DFT results

When BPO4 (Cc) is calculated with hybrid DFT (HSE06), the calculated least direct gap is 9.22 eV.

When Ca2TiGeO6 (P21/c) is calculated with hybrid DFT (HSE06), the calculated least direct gap is 4.92 eV, the density is 4.61 g/cm³ and the energy above competing phases is 33 meV/atom.

We ran hybrid DFT (HSE06) on Cs2Cd3SnAs4 (Ibam) and found that its calculated least direct gap is 1.12 eV.

We ran hybrid DFT (HSE06) on RuPS (P21/c) and found that its calculated least direct gap is 1.83 eV.

We ran hybrid DFT (HSE06) on Lu2(CN2)3 (P6/mmm) and found that its calculated least direct gap is 4.13 eV.

We ran DFT (r2SCAN) on GdMgBC2 (C2/m) and found that its calculated least direct gap is 0.75 eV.

We ran hybrid DFT (HSE06) on AgAuS (P21) and found that its calculated least direct gap is 2.09 eV.

We ran hybrid DFT (HSE06) on BaY2PdO5 (P4/mbm) and found that its calculated least direct gap is 4.10 eV.

We ran r2SCANh on BaThN2 (P63/mmc) and found that its calculated least direct gap is 1.49 eV, its calculated band gap with spin-orbit coupling is 1.16 eV, its density is 8.43 g/cm³ and its energy above competing phases is -100 meV/atom.

We ran hybrid DFT (HSE06) on Ca5Si2N6 (C2/m) and found that its calculated least direct gap is 3.79 eV.

When CdAl2Se4 (Pc) is calculated with HSEsol, the calculated least direct gap is 3.04 eV, the density is 4.53 g/cm³ and the energy above competing phases is -10 meV/atom. In the lab, CdAl2Se4 (I-4) shows a band gap of 3.08 eV (13 K, optical energy gap). In the lab, CdAl2Se4 (tetragonal, chalcopyrite type, I-4) shows a density of 4.54 g/cm³ (calculated from X-ray cell).

We ran hybrid DFT (HSE06) on AlP (R3m) and found that its calculated least direct gap is 3.54 eV. In the lab, AlP (zincblende, F-43m) shows a smallest direct gap of 3.63 eV (at zone centre, extrapolated to 0 K).

When AuScO2 (R-3m) is calculated with r2SCANh, the calculated least direct gap is 2.90 eV, the density is 8.28 g/cm³ and the energy above competing phases is 10 meV/atom.

When Na3SeS2 (P-62m) is calculated with hybrid DFT (HSE06), the calculated least direct gap is 2.25 eV, the density is 2.45 g/cm³ and the energy above competing phases is 12 meV/atom.

When KNpO2(PO4) (P4/nmm) is calculated with DFT (PBE), the calculated least direct gap is 0.64 eV.

When MnTcF6 (Fm-3m) is calculated with r2SCAN+U, the calculated least direct gap is 2.79 eV.

When PtSeS (Pca21) is calculated with hybrid DFT (HSE06), the calculated least direct gap is 2.20 eV and the calculated band gap with spin-orbit coupling is 1.82 eV.

When KCu2TaSe4 (Ama2) is calculated with DFT (r2SCAN), the calculated least direct gap is 1.90 eV.

When Ba5Co5O14 (C2) is calculated with r2SCAN+U, the calculated least direct gap is 1.32 eV.

When LiSrPdH3 (P63/mmc) is calculated with hybrid DFT (HSE06), the calculated least direct gap is 2.49 eV.

When Si2N3H (Cmc21) is calculated with hybrid DFT (HSE06), the calculated least direct gap is 6.77 eV.

When BaPa2O6 (P63/mcm) is calculated with hybrid DFT (HSE06), the calculated least direct gap is 5.26 eV.

When Pb2OI2 (P21/m) is calculated with hybrid DFT (HSE06), the calculated least direct gap is 1.68 eV.

When Cs3Sc2Br9 (P-3m1) is calculated with hybrid DFT (HSE06), the calculated least direct gap is 4.23 eV.

We ran hybrid DFT (HSE06) on Bi3O4Cl (C2/c) and found that its calculated least direct gap is 3.55 eV.

We ran hybrid DFT (HSE06) on Cs2Se (Fm-3m) and found that its calculated least direct gap is 3.28 eV.

We ran hybrid DFT (HSE06) on Li2CrO4 (Pmn21) and found that its calculated least direct gap is 4.52 eV.

We ran hybrid DFT (HSE06) on KNa2N (Fm-3m) and found that its calculated least direct gap is 1.25 eV.

We ran r2SCAN+rVV10 on CsCuThSe3 (Cmcm) and found that its calculated least direct gap is 1.97 eV.

When Ni2P2O7 (C2/m) is calculated with r2SCAN+U, the calculated least direct gap is 4.18 eV.

When RbMnIO6 (P312) is calculated with DFT (r2SCAN), the calculated least direct gap is 2.52 eV.

When TlAuS (Cmcm) is calculated with hybrid DFT (HSE06), the calculated least direct gap is 1.09 eV and the calculated band gap with spin-orbit coupling is 0.81 eV.